According to r²SCAN+rVV10, the (001) surface of ReO2F3 (Cmce) has a surface energy γ of 0.10 J m⁻².
According to r2SCAN, tetragonal ZrCu$_2$Si$_2$ (I4/mmm) has a G of 77 GPa and an elastic modulus (E) of 198 GPa.
According to r2SCAN, a monoclinic Pr$_3$Si$_2$S$_8$Br(101) slab (C2/c) has a surface energy γ of 0.44 J m⁻².
According to r²SCAN+U, triclinic CrW$_7$(P$_2$O$_7$)$_8$ (P$\bar{1}$) has a computed E$_{gap}$ of 1.54 eV.
According to r2SCAN, the (211) surface of Cr5Si3 (I4/mcm) (no spin) has a WF of 4.71 eV.
According to r2SCAN, zinc-blende ZnS (F-43m) has a heat of formation of -0.98 eV/atom. In experiments on it, the formation enthalpy is -205.98 kJ/mol (sphalerite, 298.15 K).
At the HSE06 level, monoclinic Sb$_4$O(NO$_3$)(PO$_4$)$_3$ (Cm) shows a computed lowest direct bandgap of 4.00 eV.
According to r²SCAN+rVV10, Bi3InSe6 (R3m) has a heat of formation of -0.49 eV/atom.
According to r2SCAN, a rhombohedral Zr$_5$C$_3$As$_2$(01$\bar{1}$5) slab (R$\bar{3}$m) has a surface energy γ of 1.79 J m⁻².
According to r²SCAN+U, triclinic AlTi$_7$F$_{24}$ (P$\bar{1}$) has a bulk modulus of 20 GPa.
At the r2SCAN level, the (110) surface of Mo3MnB4 (Pmm2) shows a surface energy γ of 2.74 J m⁻².
At the r2SCAN level, the neutral V$_{N}$ defect in monoclinic Sc$_6$CN$_2$ (C2/m) (N-rich) shows an E$_{form}$ of 4.95 eV.
At the r²SCAN+rVV10 level, ikunolite (Bi$_4$S$_3$) (R$\bar{3}$m) shows a mean atomic volume of 28.5 Å3/atom. When it is measured, the volume is 27.83 Å³/atom (diffraction).
At the r2SCAN level, an orthorhombic HfNb$_2$C$_2$(103) slab (Immm) shows a surface energy γ of 2.19 J m⁻².
At the r2SCAN level, an orthorhombic VMn$_2$B$_4$(001) slab (Immm) shows a surface energy γ of 2.39 J m⁻².
At the r2SCAN level, triclinic Ba$_8$SrAu$_4$ZrO$_{16}$ (P1) shows a mean atomic volume of 18.1 Å3/atom.
According to the study of a defect (r²SCAN, against HSE06's band edges), interstitial As in Mg2SnGeN4 (Pmn21) has a defect formation energy (DFE) with E$_F$ at the center of the band gap, under defect-favoring growth conditions of 5.41 eV and an energy to form the interstitial from its elemental reservoir at a mid-gap Fermi level of 5.13 eV.
According to r²SCAN+rVV10, the neutral V$_{Cu}$ defect in tetragonal AgCuCdSiTe$_4$ (I$\bar{4}$) (Cu-rich) has an E$_{form}$ of 0.11 eV.
At the r2SCAN level, ZrNi2Ge3 (I4/mmm) shows a mean atomic volume of 15.3 Å3/atom.
According to r2SCAN, the (112) surface of La3Zn4Ga4 (Immm) has a WF of 3.60 eV.
According to r2SCAN, monoclinic Ag$_2$CdSiTe$_2$Se$_2$ (C2) has a mean atomic volume of 28.7 Å3/atom.
At the r2SCAN level, a monoclinic Sc$_5$Ge$_2$(11$\bar{3}$) slab (C2/c) shows a surface energy γ of 1.38 J m⁻².
According to the study of adsorption in HSE06+D4 (starting from r²SCAN's structures), the (001) surface of BaNb2O6 (Pbam) has an adsorption energy E$_{ads}$ of CO calculated using HSE06 with the D4 dispersion correction of -0.34 eV.
According to r2SCAN, the neutral V$_{O}$ defect in triclinic Sr$_4$CoIr$_3$O$_{12}$ (P$\bar{1}$) has a total magnetic moment change ΔM upon vacancy formation of -2.05 Bohr magnetons.